First-principles data

According to DFT-HSE06, orthorhombic K4Ga3AlO8 [Pca2_1] has a calculated VBM–CBM gap of 5.19 eV.

According to DFT-HSE06, monoclinic SnO2 (tin(IV) oxide) [C2/m] has a calculated VBM–CBM gap of 2.97 eV. When SnO2 (P42/mnm) is measured, the band gap is 3.5 eV (approximate).

According to r2SCANh, rhombohedral CdGa4ON4 [R3m] has a calculated VBM–CBM gap of 2.13 eV.

According to DFT-HSE06, hexagonal Si2O3 (disilicon trioxide) [P-62c] has a calculated VBM–CBM gap of 5.63 eV.

At the DD-r2SCANH with spin-orbit coupling level, tetragonal BiB2S4 [P4/nnc] shows a calculated VBM–CBM gap of 2.25 eV.

At the r2SCANh level, monoclinic Bi4W2O11Te [P2/c] shows a calculated VBM–CBM gap of 0.98 eV.

According to DFT-HSE06, tetragonal PbLa2Ti4O12 [I4/mmm] has a calculated VBM–CBM gap of 3.12 eV.

At the DFT-r2SCAN level, tetragonal BaAg2GeS4 [I-42m] shows a calculated VBM–CBM gap of 1.04 eV. When BaAg2GeS4 (I-42m) is measured, the band gap is 2.02 eV (powder, UV-Vis-NIR diffuse reflectance).

At the DD-r2SCANH with spin-orbit coupling level, orthorhombic KVWO6 [Pnma] shows a calculated VBM–CBM gap of 5.40 eV.

At the r2SCAN+rVV10 level, SrPb4Se5 [R-3m] shows a calculated VBM–CBM gap of 0.93 eV.

At the r2SCAN+rVV10 level, Li2In4Se4S [P-3m1] shows a calculated VBM–CBM gap of 0.30 eV.

According to DFT-HSE06, monoclinic Mg5SnO4(BO3)2 [P2/m] has a calculated VBM–CBM gap of 3.28 eV.

According to HSE06+D3, orthorhombic YRhSe2S [Pnma] has a calculated VBM–CBM gap of 1.10 eV.

At the r2SCAN+U level, tetragonal Ti2VO6 [P4_2/mnm] shows a calculated VBM–CBM gap of 1.29 eV.

At the DFT-HSE06 level, RbCuHfS3 [Cmcm] shows a calculated VBM–CBM gap of 1.66 eV. Experimentally, it has a band gap of 1.7 eV (powder, diffuse reflectance).

According to r2SCAN+rVV10, tetragonal ScZrSb [I4/mmm] has a calculated VBM–CBM gap of 0.00 eV.